DFT results

[r2SCAN+D3(BJ)] arsenic selenide (space group C2/m), -1% uniaxial strain along [010]: lowest zone-center optical phonon frequency (negative if imaginary) = 44.39 cm-1
[HSE06] Zr₃Sn (space group Cmcm), on the lattice of Ti3Sn: near-Fermi-level density of states (DOS, window half-width ≈ 0.2 eV) = 0.452 states/eV per atom
[r2SCAN] AlB₂N₃ (space group P3m1), +2% biaxial strain in the (11-20) plane: strain component in the direction normal to (11-20) = -0.878 %
[LAK] SrPdAl3 (space group I4mm), +2.25% shear strain between [001] and [110]: near-Fermi-level density of states (DOS, window half-width ≈ 0.2 eV) = 0.406 states/eV per atom
[r2SCAN] Cs2SrSnTe4 (space group I-42m): heat of formation = -1.14 eV/atom
[r2SCAN] MgCu₂Ga (space group P4/mmm), +2.4% shear strain between [100] and [001] (remark: without LO-TO splitting): maximum zone-center phonon frequency (no LO-TO splitting) = 308 cm-1
[Stillinger-Weber (force field)] Zn₄SSeTe₂ (space group P3m1): atomic volume = 24.9 Å³/atom
[BEEF-vdW] Sr2BiCl (space group R-3m): electron effective mass m* = 0.17 mₑ
[r2SCAN+SOC] Cd₈S₂Te₃Se₃ (space group P1) (remark: doubtful: it includes the strain energy of another functional's geometry): enthalpy of mixing ΔH_mix from the Pmn21 end members Cd₄SSe₃ and Cd₄STe₃ = 5.919 meV/atom
[HSE06] Ag2GeS2Te (space group Cmc21), +4.5% shear strain between [010] and [001]: ⟨d_NN⟩ = 2.387 Å, minimum distance from S to its nearest neighbors = 2.195 Å, distance from S to its farthest first-shell neighbor = 2.586 Å
[r2SCAN] α-quartz silicon dioxide, at 4 GPa (remark: without LO-TO splitting): maximum zone-center phonon frequency (no LO-TO splitting) = 1155 cm-1; vs experimental value: SiO2 (P3221) at ambient pressure: highest zone-centre phonon = 1157 cm⁻¹ (1.5 K, infrared reflectivity fit)
[rVV10] tin sesquisulfide (space group P-3m1), on the lattice of Sn2Se3: near-Fermi-level density of states (DOS, window half-width ≈ 0.2 eV) = 0.349 states/eV per atom
[N12] Ba2N2Br (space group C2/c), -2.4% uniaxial strain along [100]: near-Fermi-level density of states (DOS, window half-width ≈ 0.2 eV) = 0.479 states/eV per atom
[PET-MAD-S 1.6 (machine-learned potential)] Nb₇Mo (space group I4/mmm): second-order elastic constant C44 = 13.25 GPa, ν_VRH = 0.417
[r2SCAN] Ti₃VC₂Ge₂ (space group P3m1): phonon-limited in-plane resistivity ρ_ab at room temperature = 32.56 micro-ohm cm, 300 K lattice-scattering resistivity along c = 58.34 micro-ohm cm, electron mean free path (EMFP) at room temperature = 4.018 nm
[PBEsol] HfZrHg₂ (space group P4mm): lowest zone-center optical phonon frequency (negative if imaginary) = 82.18 cm-1